First-principles data

At the GGA-PBEsol level, InPtLaO6 (P312, trigonal) shows an atomic volume of 14 Å^3/atom.

According to EAM (force field), NiPtCo4 (P-6m2, hexagonal) has a c44 of 60.95 GPa, a Poisson's ratio (Voigt–Reuss–Hill average) of 0.356, a polycrystalline longitudinal sound velocity of 4.749 km s⁻¹, a polycrystalline shear wave velocity of 2.245 km s⁻¹ and a Debye temperature from elastic constants of 331.3 K.

Experiment gives CuSbS2 (orthorhombic chalcostibite, Pnma) a = 6.021, b = 3.802, c = 14.501 Å (powder XRD, on the paper's own axes). Experiment gives unstrained CuSbS2 (chalcostibite, Pnma) a density of 4.959 g/cm³ (natural mineral, specific gravity). According to HSE, chalcostibite CuSbS2 ([010] axis strained uniaxially by -1.2%) has a lattice parameter a of 6.065 Å, a unit-cell parameter b of 3.756 Å, a unit-cell parameter c of 14.63 Å, a density of 4.972 g/cm3, a ⟨dNN⟩ of 2.347 Å and a shortest Sb–neighbor distance in the first coordination shell of 2.428 Å.

At the BEEF-vdW level, Ni5Lu (P6/mmm, hexagonal) shows a magnetic moment per atom of 0.3 μB/atom.

At the HSE level, HfSrBaS4 (P21/m, monoclinic) shows a computed direct gap Eg,dir of 3.442 eV.

At the PBE0+SOC level, MgIn2SeSTe2 (P1) (P1 order with 50% unlike pairs) shows a computed energy gap of 1.7 eV.

According to SevenNet-0 (machine-learned potential), Zr2Lu2S7 (Fd-3m, cubic) has an atomic volume of 23 Å^3/atom.

According to rVV10, Ti3VS4Te4 (P3m1, trigonal) has a magnetic moment per atom of 0.1 μB/atom.

According to HSE, Pt2ZrTeSe5 (Cm) (remark: doubtful: it relaxed to a cell whose proportions differ from the given one's by over 8%) has an atomic volume of 27 Å^3/atom.

According to r²SCAN, MoNb5 (Cmmm, orthorhombic) has an atomic volume of 18 Å^3/atom.

At the GGA-PBEsol level, InAl2GaAs2Bi2 (Cm) shows a Hill-averaged shear modulus GH of 24.17 GPa, a Young's modulus (Voigt–Reuss–Hill average) of 62.54 GPa, a Poisson's ratio (Voigt–Reuss–Hill average) of 0.294, a polycrystalline longitudinal sound velocity of 3.744 km s⁻¹, a polycrystalline shear wave velocity of 2.023 km s⁻¹ and a Debye temperature from elastic constants of 220.5 K.

According to r²SCAN, ZnZr2N (Cmcm, orthorhombic) has a lattice parameter a of 3.285 Å, a unit-cell parameter b of 17.11 Å, a unit-cell parameter c of 4.441 Å, a density of 6.965 g/cm3 and a ⟨dNN⟩ of 2.331 Å.

At the HISS level, Gd6GeTe3Se2 (C2/m, monoclinic) (remark: not the ground state) shows a magnetic moment per atom of 3.6 μB/atom.

At the GGA-PBEsol level, Al2Co6BC (R-3m, rhombohedral) shows an E_form of -0.3 eV/atom.

According to r²SCAN+rVV10, Te2Se (P63mc, hexagonal) ([0001] axis strained uniaxially by -1.5%) has a directional harmonic mean hole mass ⟨1/mh*⟩⁻¹ of 0.265 mₑ, an energy difference ΔE with respect to the unstrained lattice of 0.628 meV per atom and a stress along the uniaxial loading direction (positive for tension) of -0.416 GPa.

At the r²SCAN level, Pt3MnLa2As4 (P-4m2, tetragonal) ((001)-layered antiferromagnetic order) shows a DOS near EF (about ±0.4 eV) of 0.349 states/eV per atom, a maximum local spin moment of 4.049 μB and an energy relative to the FM-initialized state of 2.69 meV per Mn atom.

According to SevenNet-l3i5 (machine-learned potential), Zn2CoMn (I4/mmm, tetragonal) (at 3 GPa) (remark: doubtful: it relaxed to a cell whose proportions differ from the given one's by over 8%) has an atomic volume of 13 Å^3/atom.

According to HSE06+D3, V2MgO2F8 (C2/m, monoclinic) has an atomic volume of 14 Å^3/atom.

At the MACE-MPA-0 (machine-learned potential) level, Nb3TiSi2Sn2 (P-6m2, hexagonal) shows a polycrystalline shear wave velocity of 3.109 km s⁻¹ and a Debye temperature from elastic constants of 387.1 K.

According to mBEEF, InGeTe2 (P4/mmm) has an E_form of -0.1 eV/atom.

According to r²SCAN, CrN (P63/mmc, hexagonal) ([1-100] axis strained uniaxially by -1%) has a DOS near EF (about ±0.2 eV) of 0.668 states/eV per atom, an energy difference ΔE with respect to the unstrained lattice of 1.586 meV per atom and a stress along the uniaxial loading direction (positive for tension) of -5.848 GPa.

At the optB88-vdW level, InCa2 (Pnma, orthorhombic) shows a DOS near EF (about ±0.4 eV) of 0.812 states/eV per atom.

According to MACE-MPA-0 (machine-learned potential), Zn2BeMgS4 (I-42m, tetragonal) has a Hill-averaged shear modulus GH of 32.33 GPa, a Young's modulus (Voigt–Reuss–Hill average) of 84.29 GPa, a c11 of 101.9 GPa, a c12 of 59.47 GPa, a c13 of 58.42 GPa and a c33 of 88.84 GPa.

According to HSE, Al2CoRu2 (I4/mmm, tetragonal) has a magnetic moment per atom of 0.5 μB/atom.

According to GGA-PBEsol, α-MoB2 (P6/mmm) has a c13 of 245.1 GPa, a c33 of 415.1 GPa, a c44 of 164.9 GPa, a Poisson's ratio (Voigt–Reuss–Hill average) of 0.272, a polycrystalline longitudinal sound velocity of 8.548 km s⁻¹ and a polycrystalline shear wave velocity of 4.782 km s⁻¹.

According to GGA-PBEsol, PbU (Pm-3m, cubic) (remark: doubtful: the cell is unstable against strain in DFT) has a c11 of 56.54 GPa, a c12 of 93.00 GPa and a c44 of 43.14 GPa.

At the optB88-vdW level, ZrPdNiAl (P-6m2) (remark: doubtful: it includes the strain energy of another functional's geometry) shows an E_form of -0.7 eV/atom.

According to SevenNet-l3i5 (machine-learned potential), TaPd3Rh5 (Imm2) (remark: without LO-TO splitting) has a highest phonon wavenumber at q = 0 (without LO–TO splitting) of 190 1/cm.

At the r²SCAN level, Cu11Co (C2/m, monoclinic) (under biaxial strain of +4.5% in the (010) plane, other dimensions fixed) shows a computed energy gap of 0.0 eV.

At the HSE level, MoMn2N (R3m, rhombohedral) (+2% (11-20) biaxial strain) shows a magnetic moment per atom of 1.3 μB/atom.

According to HSE, GaAlZn2Ag2Se6 (P1, triclinic) (-4.5% axial strain along [010] at fixed cross-section) has a computed direct gap Eg,dir of 1.485 eV, a directional harmonic mean hole mass ⟨1/mh*⟩⁻¹ of 0.771 mₑ, an energy difference ΔE with respect to the unstrained lattice of 15.52 meV per atom and a stress along the uniaxial loading direction (positive for tension) of -4.605 GPa.

According to WC, NiCu2 (P-3m1, trigonal) has an atomic volume of 11 Å^3/atom.